DFT results

Calculations on Pb3CdSSe3 [Imm2] (uniaxial strain ε = +2% along [100]) with HSE06 yield a calculated minimum vertical band gap of 1.577 eV and a hole conductivity effective mass (directional harmonic mean) of 0.234 m₀. With r²SCANh, we obtain for C12H12N2Te2 [P-1] (uniaxial strain ε = +3% along [001]) a calculated minimum vertical band gap of 2.123 eV. With LDA, we obtain for ordered Hf0.75Ti0.25O2 [Pm-3m] a calculated minimum vertical band gap of 1.609 eV. Calculations on AgLiIn2Te4 [I-4] with r²SCAN0 yield a calculated minimum vertical band gap of 2.468 eV. Calculations on C14H12O8S4 [P-1] (at 1.5 GPa) with HSE06+D3(BJ) yield a calculated minimum vertical band gap of 1.466 eV and a hole conductivity effective mass (directional harmonic mean) of 1.784 m₀. With rev-vdW-DF2, we obtain for GaCl3 (gallium trichloride) [P-1] a calculated minimum vertical band gap of 3.884 eV. Calculations on ordered AlAs0.875Sb0.125 [I-42m] with evGW0@r²SCAN yield a calculated minimum vertical band gap of 2.066 eV. Calculations on LaGaN2 [P3_121] with DD-r²SCANH yield a calculated minimum vertical band gap of 4.253 eV. With HISS, we obtain for CS2 (carbon disulfide) [Cmce] a calculated minimum vertical band gap of 4.627 eV. With vdW-DF2, we obtain for C8H6S2 [P21/c] (+1.2% shear strain between [001] and [010]) a calculated minimum vertical band gap of 2.569 eV. Calculations on Hf2RuPdBi2 [I-42d] with GW (G0W0@r²SCAN) yield a calculated minimum vertical band gap of 0.469 eV. With HSE06, we obtain for Ga3BN3P [Cm] (fixed Al3BN3P cell) a calculated minimum vertical band gap of 0.811 eV. Calculations on Ag2Li2TiS4 [I-42m] (uniaxial strain ε = +2% along [001]) with PBE0 yield a calculated minimum vertical band gap of 3.951 eV and a median optical transition energy E_med of 6.715 eV. With N12, we obtain for CH4N2Se [P2_12_12] a calculated minimum vertical band gap of 3.311 eV. Calculations on KMg3CdP3 [Pmm2] with PBEsol yield a calculated minimum vertical band gap of 1.401 eV. In experiments on unstrained TiO2 (anatase, I41/amd), the smallest direct gap is 3.98 eV (experiment quoted from earlier work). Calculations on titanium dioxide-B (under +2.25% shear between [001] and [010]) with HSE06 yield a calculated minimum vertical band gap of 4.646 eV, a strain energy E_s of 1.243 meV/atom and a shear stress τ of 1.496 GPa.